tetragonal Re₉Al₈Si₁₀ (space group I4mm, no. 107) by PBEsol → modulus of elasticity in shear 167 GPa, E-modulus 402 GPa
Th2CdZnAs2N2 (space group R-3m) by r²SCAN+rVV10 → modulus of elasticity in shear 52 GPa, E-modulus 133 GPa
monoclinic Na₂GaAlO₄ (space group Pc, no. 7) by r²SCAN+rVV10 → modulus of elasticity in shear 39 GPa, E-modulus 102 GPa
trigonal Ti₇W₆O₃₀ (space group P3, no. 143) by r²SCAN → modulus of elasticity in shear 66 GPa, E-modulus 159 GPa
monoclinic dinickel germanide (Ni₂Ge) (space group P2₁/m, no. 11) by r²SCAN → modulus of elasticity in shear 49 GPa, E-modulus 135 GPa
cubic PtIn (space group P2₁3, no. 198) by r²SCAN → modulus of elasticity in shear 34 GPa, E-modulus 94 GPa
Ca5LaNi9 (space group P31m) by r²SCAN+rVV10 → modulus of elasticity in shear 22 GPa, E-modulus 56 GPa
full-Heusler Ni₂NbSn by r²SCAN → modulus of elasticity in shear 47 GPa, E-modulus 129 GPa
monoclinic HfV₂N₃ (space group P2/c, no. 13) by r²SCAN → modulus of elasticity in shear 170 GPa, E-modulus 410 GPa
orthorhombic LaPrNi₈Ru₂ (space group C222, no. 21) by r²SCAN → modulus of elasticity in shear 57 GPa, E-modulus 151 GPa
hexagonal LaY₃Se₄ (space group P6₃/mmc, no. 194) by r²SCAN+rVV10 → modulus of elasticity in shear 38 GPa, E-modulus 99 GPa
Cs2ScZr5N8 (space group P-3m1) by r²SCAN+rVV10 → modulus of elasticity in shear 87 GPa, E-modulus 219 GPa
orthorhombic B₂ONF (space group Cmcm, no. 63) by r²SCAN+rVV10 → modulus of elasticity in shear 27 GPa, E-modulus 69 GPa
triclinic Ca₅Lu₅Co₂Ni₁₄GaSi₃ (space group P-1, no. 2) by r²SCAN → modulus of elasticity in shear 51 GPa, E-modulus 132 GPa
orthorhombic YRu₃O₉ (space group Cmc2₁, no. 36) by r²SCAN+rVV10 → modulus of elasticity in shear 36 GPa, E-modulus 96 GPa
cubic CsPaO₃ (space group Pm-3m, no. 221) by PBEsol → modulus of elasticity in shear 71 GPa, E-modulus 182 GPa
hexagonal Sr₄Cd₂As₂Se₃ (space group P6₃/mmc, no. 194) by r²SCAN+rVV10 → modulus of elasticity in shear 31 GPa, E-modulus 77 GPa
orthorhombic Be₅Ge₂Si₃N₁₀ (space group Pna2₁, no. 33) by r²SCAN → modulus of elasticity in shear 174 GPa, E-modulus 415 GPa
triclinic Na₂CaMo₆Se₈ (space group P1, no. 1) by r²SCAN → modulus of elasticity in shear 25 GPa, E-modulus 61 GPa
rhombohedral MgHf₂N₂ (space group R-3m, no. 166) by r²SCAN → modulus of elasticity in shear 82 GPa, E-modulus 209 GPa
monoclinic iron monosilicide (FeSi) (space group C2/m, no. 12) by r²SCAN → modulus of elasticity in shear 108 GPa, E-modulus 267 GPa [experiment: FeSi (P213): shear modulus = 116.5 GPa (ultrasonic interferometry with synchrotron X-rays), Young's modulus = 310 GPa]
orthorhombic YZr₂V₃N₃ (space group Pmm2, no. 25) by r²SCAN → modulus of elasticity in shear 119 GPa, E-modulus 296 GPa
orthorhombic disilicon dinitride oxide (Si₂ON₂) (space group Ima2, no. 46) by r²SCAN → modulus of elasticity in shear 104 GPa, E-modulus 255 GPa [experiment: Si2ON2 (Cmc21): shear modulus = 92 GPa (ceramic, hot-pressed), Young's modulus = 216.5 GPa (polycrystal, 100% dense, ultrasonic pulse-echo overlap and resonance)]
orthorhombic CsNa₂BO₃ (space group Pmmn, no. 59) by r²SCAN → modulus of elasticity in shear 8 GPa, E-modulus 21 GPa